DFT results

At the r²SCAN level, ZrFe₄Pt (F4̄3m) (remark: metallic, and in good metals electrons carry most of the heat) shows a bulk over shear modulus of 2.09, a longitudinal sound speed of 5.25 km/s, a transverse sound speed of 2.84 km/s, a mean sound speed of 3.17 km/s, a Debye temperature of 393 K and a minimum lattice thermal conductivity of 1.1 W/(m K).
At the r²SCAN+rVV10 level, Ag₂WSe₄ (I4̄2m) shows a bulk over shear modulus of 1.71, a longitudinal sound speed of 2.61 km/s, a transverse sound speed of 1.49 km/s, a mean sound speed of 1.66 km/s, a Debye temperature of 166 K and a minimum lattice thermal conductivity of 0.35 W/(m K).
According to r²SCAN, B2 LuMg (remark: metallic, and in good metals electrons carry most of the heat) has a bulk over shear modulus of 1.60, a longitudinal sound speed of 3.69 km/s, a transverse sound speed of 2.15 km/s, a mean sound speed of 2.39 km/s, a Debye temperature of 241 K and a minimum lattice thermal conductivity of 0.51 W/(m K).
According to r²SCAN, VO₂F (P1) has a bulk over shear modulus of 0.86, a longitudinal sound speed of 4.60 km/s, a transverse sound speed of 3.10 km/s, a mean sound speed of 3.38 km/s, a Debye temperature of 435 K and a minimum lattice thermal conductivity of 1.1 W/(m K).
As measured, Gd2O3 (C2/m) has a Debye temperature of 362 K (polycrystal, from elastic constants, sonic resonance). According to r²SCAN, A-type Gd₂O₃ has a bulk over shear modulus of 2.90, a longitudinal sound speed of 4.99 km/s, a transverse sound speed of 2.43 km/s, a mean sound speed of 2.73 km/s, a Debye temperature of 335 K and a minimum lattice thermal conductivity of 0.93 W/(m K).
At the r²SCAN level, Dy3NiAlS7 (P63) shows a bulk over shear modulus of 1.78, a longitudinal sound speed of 4.72 km/s, a transverse sound speed of 2.67 km/s, a mean sound speed of 2.97 km/s, a Debye temperature of 325 K and a minimum lattice thermal conductivity of 0.76 W/(m K).
According to r²SCAN, Cu₂In₂TeS₃ (C2) has a bulk over shear modulus of 2.58, a longitudinal sound speed of 4.39 km/s, a transverse sound speed of 2.22 km/s, a mean sound speed of 2.49 km/s, a Debye temperature of 259 K and a minimum lattice thermal conductivity of 0.60 W/(m K).
According to r²SCAN+U, NiIrO4 (Cmmm) has a bulk over shear modulus of 2.20, a longitudinal sound speed of 6.04 km/s, a transverse sound speed of 3.21 km/s, a mean sound speed of 3.59 km/s, a Debye temperature of 490 K and a minimum lattice thermal conductivity of 1.5 W/(m K).